DFT results

1. MgSnO3 (Cmcm): LDA computed E_g 1.98 eV [experiment: MgSnO3 (phase not stated): optical gap 3.38 eV (film, direct allowed, spray-deposited from 1:1 Mg:Sn solution, annealed at 500 C, Tauc plot)]
2. delafossite CuInO2 (R-3m), +1.5% uniaxial strain along [11-20], other dimensions held: HISS computed E_g 2.61 eV
3. orthorhombic Mg2CdO3 (Immm): HSE06 computed E_g 3.10 eV
4. monoclinic WMo2S4Te2 (Cm): rVV10 computed E_g 0.69 eV
5. monoclinic TiZr2S2Se4 (C2/m), +1.5% (010) biaxial strain: r²SCAN+D3(BJ) computed E_g 0.37 eV
6. KAlS2 (Ama2): HSE06 computed E_g 4.20 eV
7. trigonal NbW3MoC5 (P3m1): PBEsol computed E_g 0.00 eV
8. trigonal LiTlS (P3m1), strained +3.38% in shear between [0001] and [1-100]: PBEsol computed E_g 0.87 eV
9. Ti2AsS2 (C2/m): PBEsol+DMFT computed E_g 0.00 eV
10. rhombohedral CoI3 (R-3), 3 GPa: DD-r²SCANH computed E_g 1.27 eV
11. monoclinic B5P2AsBi2 (C2), 10 GPa: GW (G0W0@r²SCAN) computed E_g 1.48 eV
12. cubic CuZn3Te4 (P-43m): TM computed E_g 0.00 eV
13. Ca2HgZn3O6 (P3m1): HSE06 computed E_g 1.34 eV
14. rock salt GaTe, uniaxial strain ε = -2% along [111]: HSE06 computed E_g 0.00 eV [experiment: unstrained GaTe (layered, C2/m): band gap 1.8 eV (0 K)]
15. CsNa2CuO2 (I4/mmm): LC-ωPBE computed E_g 8.58 eV
16. orthorhombic HgSnS (Pmn21): r2SCAN computed E_g 1.16 eV
17. tetragonal AgNi2VS4 (P-42m), uniaxial strain ε = +1.2% along [110]: HSE06 (remark: doubtful) computed E_g 1.29 eV
18. tetragonal Pt5SnP (P4/mmm): WC computed E_g 0.00 eV
19. monoclinic Li2ZrSe3 (C2/m): GW (G0W0@r²SCAN) computed E_g 2.04 eV
20. monoclinic Ba2Cu2Cd2S5 (C2/m), +2% [001] uniaxial strain, lateral dimensions fixed: PBEsol computed E_g 1.13 eV [experiment: unstrained Ba2Cu2Cd2S5 (C2/m): band gap 2.21 eV (UV-vis diffuse reflectance)]
21. orthorhombic ordered In0.6Ga0.4P0.8As0.2 (Imm2), -1.5% (001) biaxial strain: PBEsol computed E_g 0.55 eV
22. Ba2AuO2Cl (R-3m): N12 computed E_g 2.54 eV
23. wurtz-stannite Ag2CdSiS4, -0.8% (010) biaxial strain: B1WC computed E_g 2.14 eV [experiment: unstrained Ag2CdSiS4 (Pmn21): band gap 2.56 eV (powder, diffuse reflectance)]
24. tetragonal LiBa4CuC2O10 (I-42m), uniaxial strain ε = +1.5% along [100]: PBEsol computed E_g 1.15 eV
25. rhombohedral Ga5Al2As4Sb3 (R3m), -0.5% (10-10) biaxial strain: HISS computed E_g 0.63 eV
26. trigonal NbWHfC3 (P3m1): HISS+SOC computed E_g 0.00 eV
27. monoclinic ordered In0.5Ga0.5BiS (Cm), strained +2.25% in shear between [001] and [010]: HSE06+D3(BJ) computed E_g 0.75 eV
28. orthorhombic ordered GaP0.25As0.25Sb0.5 (Pmm2), +1.5% [010] uniaxial strain, lateral dimensions fixed: rSCAN computed E_g 0.20 eV
29. trigonal Cs2HfF6 (P-3m1): HSE06 computed E_g 9.58 eV
30. InScGaAl2N5 (Cm): optB88-vdW computed E_g 2.12 eV
31. Zn3SSe2 (I-4m2), +0.8% biaxial strain in the (001) plane: B3LYP computed E_g 2.87 eV
32. high-temperature Ru2Ge3, 12 GPa: MN12-SX computed E_g 1.28 eV [experiment: Ru2Ge3 (tetragonal (high-temperature), P-4c2) at ambient pressure: band gap 0.34 eV (high-temperature phase, from resistivity, resistivity vs temperature)]